Crystal & Symmetry & Case & Functional & Result & lab value \\
\hline
Nb2W5C7 & P-6m2 & N substituting for C (site 2 of 4), 14.3% N & r2SCAN meta-GGA & lattice parameter a 2.938 Å; c-axis length 19.98 Å; average distance from the dopant site to its 6 nearest neighbors 2.216 Å; atomic volume change ΔΩ/Ω$_0$ -0.497 % & - \\
tetragonal MoFe$_4$ & I4/m & - & GGA-PBEsol & lattice parameter a 6.378 Å; c-axis length 2.901 Å; density ρ 8.986 g/cm³; average nearest-neighbor distance 2.463 Å; minimum interatomic distance 2.448 Å & - \\
Ti2InN & P63/mmc & Sn substituting for Ti, 1 in 16 & r2SCAN meta-GGA & lattice parameter a 3.077 Å; c-axis length 14.36 Å; average distance from the dopant site to its 3 nearest neighbors 2.592 Å; atomic volume change ΔΩ/Ω$_0$ 2.911 % & - \\
thortveitite (Sc2Si2O7) & C2/m & Na substituting for Sc, 1 in 6 & r2SCAN meta-GGA & lattice parameter a 6.536 Å; unit-cell parameter b 8.627 Å; c-axis length 4.722 Å; average distance from the dopant site to its 6 nearest neighbors 2.452 Å; atomic volume change ΔΩ/Ω$_0$ 2.661 % & - \\
Cd3HgS4 & P-43m & - & r2SCAN meta-GGA & lattice parameter a 5.897 Å & - \\
orthorhombic Nb$_6$WIr & Amm2 & vanadium on the niobium site (site 1 of 4), 1-in-24 replacement & r2SCAN meta-GGA & lattice parameter a 4.561 Å; unit-cell parameter b 6.475 Å; c-axis length 9.180 Å; average distance from the dopant site to its 8 nearest neighbors 2.780 Å; atomic volume change ΔΩ/Ω$_0$ -0.727 % & - \\
orthorhombic ScPdSi & Pnma & - & r2SCAN meta-GGA & lattice parameter a 6.575 Å; unit-cell parameter b 4.049 Å; c-axis length 7.444 Å & a = 6.558, b = 4.07, c = 7.416 Å (orthorhombic TiNiSi type, 300 K, powder X-ray diffraction, on the paper's own axes) \\
Sn2Pt2S3Se5 & P3m1 & In substituting for Pt (next to 6 Se), 1 in 6 & rVV10 & lattice parameter a 3.821 Å; c-axis length 22.25 Å; average distance from the dopant site to its 6 nearest neighbors 2.766 Å; atomic volume change ΔΩ/Ω$_0$ 1.581 % & - \\
orthorhombic HfFeB$_4$ & Cmmm & nitrogen on the boron site (N$_\text{B}$) (site 2 of 3), 1-in-16 replacement & r2SCAN meta-GGA & lattice parameter a 6.995 Å; unit-cell parameter b 8.925 Å; c-axis length 3.295 Å; average distance from the dopant site to its 3 nearest neighbors 1.535 Å; atomic volume change ΔΩ/Ω$_0$ 0.223 % & - \\
monoclinic Cs$_4$RhO$_4$ & C2/m & nitrogen on the oxygen site (N$_\text{O}$), 1-in-16 replacement & HSE06 hybrid DFT & lattice parameter a 10.70 Å; unit-cell parameter b 6.740 Å; c-axis length 7.081 Å; average distance from the dopant site to its nearest neighbor 1.669 Å; atomic volume change ΔΩ/Ω$_0$ 3.853 % & - \\
monoclinic rubidium tetrafluoromanganate(II) (Rb$_2$MnF$_4$) & C2/m & bismuth on the manganese site (Bi$_\text{Mn}$), 1-in-4 replacement & r2SCAN meta-GGA & lattice parameter a 6.051 Å; unit-cell parameter b 6.293 Å; c-axis length 7.550 Å; average distance from the dopant site to its 6 nearest neighbors 2.377 Å; atomic volume change ΔΩ/Ω$_0$ 7.545 % & - \\
Cd5S3SeTe & Imm2 & - & HSE06 hybrid DFT & lattice parameter a 4.304 Å; unit-cell parameter b 4.304 Å; c-axis length 30.21 Å; density ρ 5.134 g/cm³; average nearest-neighbor distance 2.601 Å; minimum interatomic distance 2.566 Å & - \\